Crystal & Space group & System & Method & Remark & Result & experiment \\
\hline
Bi1 La1 O3(0001) slab & No. 148 & 9.9 Å thick film & SCAN & - & EA 0.6 eV & - \\
Ag3 K2 Rb1 Sb2 & No. 166 & neutral V_K center, 32-atom cell, μi = μi(pure element) & r2SCAN & - & defect formation energy 2.2 eV & - \\
rinneite K3NaFeCl6 & - & - & PBEsol & - & maximum site-projected spin moment 3.498 μ_B & - \\
Ga2 S4 Sb1 & No. 87 & - & PBEsol & - & second-order elastic constant C33 99.60 GPa; second-order elastic constant C44 6.39 GPa; ν (Hill average) 0.251; longitudinal sound velocity vl (polycrystalline) 3.285 km/s; polycrystalline transverse sound velocity 1.893 km/s; Debye characteristic temperature from elastic data 221.8 K & - \\
Au1 Ba2 Ca1 & No. 160 & neutral O_i center, 28 atoms/cell & BEEF-vdW & - & electronic DOS in a window of about ±0.4 eV centered on the Fermi energy 1.063 states/eV per atom & - \\
dinickel silicide & No. 59 & - & PBEsol & - & volume per atom 11 Å^3/atom & Ni2Si (P63/mmc): volume 10.22 Å³/atom (diffraction) \\
As3 In7 Sb4 & No. 8 & neutral V_In center (site 6 of 7), 42 atoms/cell & PBEsol & doubtful & total magnetization of the cell 0.143 μ_B; maximum site-projected spin moment 0.015 μ_B & - \\
Co4 Cr5 Ge4 Mn3 & No. 215 & - & PBEsol & doubtful & net spin moment 0.4 Bohr magnetons per atom & - \\
W5Mo4 & C2/m & (100) surface, 4.7 Å film & r2SCAN & - & average nearest-neighbor distance ⟨dNN⟩ 2.569 Å; vertical distance between the film's topmost and bottommost nuclei 3.155 Å; minimum distance between any two atoms 2.507 Å & - \\
Cs1 Fe1 Mo2 O8 & No. 147 & - & DD-RSH-CAM & not the ground state & calculated largest spacing between adjacent energy levels near the Fermi level 5.887 eV; calculated electronic gap between occupied and empty levels 5.887 eV; maximum site-projected spin moment 4.442 μ_B & - \\
O8 Pd3 Zn2 & No. 12 & - & PBEsol & - & bulk modulus K 143 GPa & - \\
In8 S3 Se3 Te2 & No. 6 & neutral In_Te center (site 2 of 2), 32-atom cell, μi = μi(pure element) & r2SCAN+D3(BJ) & - & defect formation energy 2.4 eV & - \\
Hg2 Nb3 & No. 139 & - & PBEsol+DMFT & - & largest local d moment surviving at long times in the paramagnet 0.104 μ_B; max. instantaneous d moment 1.775 μ_B; quasiparticle mass renormalization 1.111 & - \\
Sn2Se3Te & Pm & sheet, 2 layers & mBEEF & doubtful & VBM depth below vacuum 6.0 eV & - \\
Na2 Sn1 Te4 Zn1 & No. 82 & Cd_Zn center, substitution level 1/4 & r2SCAN+D3(BJ) & - & calculated largest spacing between adjacent energy levels near the Fermi level 1.523 eV; calculated electronic gap between occupied and empty levels 1.523 eV & - \\
RbGaP & C2/m & - & HSE06 & - & calculated largest spacing between adjacent energy levels near the Fermi level 1.033 eV; calculated electronic gap between occupied and empty levels 1.033 eV & - \\
Cr1 Ga1 Se3 & No. 36 & 2D sheet, 2 layers thick & r2SCAN+rVV10 & - & EA 5.0 eV & - \\
Ga3 Mg2 Pd1(10-10) slab & No. 194 & 4.5 Å thick film & GAM & doubtful: it includes the strain energy of another functional's geometry & surface energy γ 0.8 J m-2 & - \\
In3Te & Pnma & (001) surface, 16.1 Å film & r2SCAN & doubtful & electronic DOS in a window of about ±0.2 eV centered on the Fermi energy 0.359 states/eV per atom & - \\
LaPdSb2 & P4/nmm & (100) surface, 9.0 Å film & PBEsol & - & calculated Eg 0.0 eV & - \\
Cd1 Hg2 S6 Zn3 & No. 156 & Ga_Zn center (site 1 of 3), substitution level 1/12 & r2SCAN & - & ΔE_sub 1.1 eV & - \\
ordered Si0.5Ge0.25Sn0.25 & No. 164 & neutral V_Si center (next to 3 Ge and 1 Si), 32 atoms/cell & HISS & - & calculated electronic gap between occupied and empty levels 0.161 eV & - \\
Al2 B4 N3 P3 & No. 21 & neutral V_N center (next to 2 B), 48 atoms/cell & PBEsol & doubtful & total magnetization of the cell 0.335 μ_B; maximum site-projected spin moment 0.024 μ_B & - \\
Cd2SnO4 & Pbam & - & HSE06 & - & calculated Eg 2.1 eV & - \\
Ag1 Cr1 Se3 Sr1 & No. 11 & neutral V_Cr center, 24-atom cell, μi = μi(pure element) & PBEsol & - & defect formation energy 2.1 eV & - \\
Ga7As5Sb2 & Cm & S substituting for Sb (site 1 of 2), 1 in 6 & SG4 & doubtful & ΔE_sub -0.5 eV & - \\
Ag2 Cu1 Zn3(010) slab & No. 65 & 6.3 Å thick film & PBEsol & - & vacuum work function 4.6 eV & - \\
C6 Fe1 Mn2 N6 & No. 162 & neutral N_C center, 30 atoms/cell & PBEsol & - & total magnetization of the cell 1 μ_B; maximum site-projected spin moment 4.148 μ_B & - \\
Al2 Ga1 In3 P6 & No. 6 & neutral P_Al center (site 1 of 2), 24-atom cell, μi = μi(pure element) & PET-OMat-S (machine-learned potential) & - & defect formation energy 2.7 eV & - \\
Cl6 Li2 Rb1 Y1 & No. 148 & - & HSE06 & - & length of lattice vector a 6.595 Å; cell parameter along the c axis 23.62 Å; theoretical density 2.245 g/cm3; average nearest-neighbor distance ⟨dNN⟩ 2.625 Å; minimum distance between any two atoms 2.536 Å & - \\
Al1 Cu2 Ni12 Pt1 & No. 139 & - & r2SCAN & - & ΔEf -0.1 eV/atom & - \\
In2Te3 & R-3c & - & HSE03 & - & calculated Eg 0.0 eV & In2Te3 (sphalerite, F-43m): band gap 1.04 eV \\